DFT results

compound & symmetry & functional & result & experiment \\
\hline
α-ZrW2O8 & - & MS2 & bulk modulus B 98 GPa & bulk modulus 72.5 GPa (cubic) \\
Cs2CdSn3Se8 & No. 19 & r2SCAN0 & volume per atom 35 Å³/atom & volume 33.44 Å³/atom (293 K, diffraction) \\
α-BeH2 & Ibam & DFT (LDA) & stiffness matrix element C33 100 GPa; stiffness matrix element C44 34.5 GPa; stiffness matrix element C66 28.3 GPa & - \\
AsSeI & P21/c & r2SCAN+rVV10, corrected for spin-orbit coupling & heat of formation -0.2 eV per atom & - \\